NaBe4P3 (space group P4/mmm), start: r²SCAN
functional: GW (G0W0 from r²SCAN)
computed band gap: 1.4 eV

GeAs2Te4 (space group R-3m)
functional: DFT-HSE06
computed band gap: 0.5 eV

Ge2SeBr2 (space group R-3m)
functional: DFT-HSE06
computed band gap: 1.5 eV

KBaVO4 (space group Pnma)
functional: DFT-HSE06
computed band gap: 5.6 eV

Rb2SrSb2O7 (space group I4/mmm)
functional: DFT-HSE06
computed band gap: 2.1 eV

K2LiScH6 (space group Fm-3m)
functional: HSE06+D3
computed band gap: 4.0 eV

Ca3AsCl3 (space group Pm-3m)
functional: DFT-HSE06
computed band gap: 2.7 eV

Li2Mg2In3P5 (space group I-4m2)
functional: r²SCAN+rVV10
computed band gap: 1.5 eV

YPtI (space group R-3m)
functional: r²SCAN+rVV10
computed band gap: 0.8 eV

Zr5NiSb3 (space group P6_3/mcm)
functional: DFT-r2SCAN
computed band gap: 0.0 eV

Li2W4O13 (space group C2)
functional: DFT-HSE06
computed band gap: 3.0 eV

InGaS3 (space group P-3m1)
functional: G0W0 with spin-orbit coupling
computed band gap: 2.0 eV
expt.: InGaS3 (P61): band gap 2.73 eV (imaging spectroscopic ellipsometry)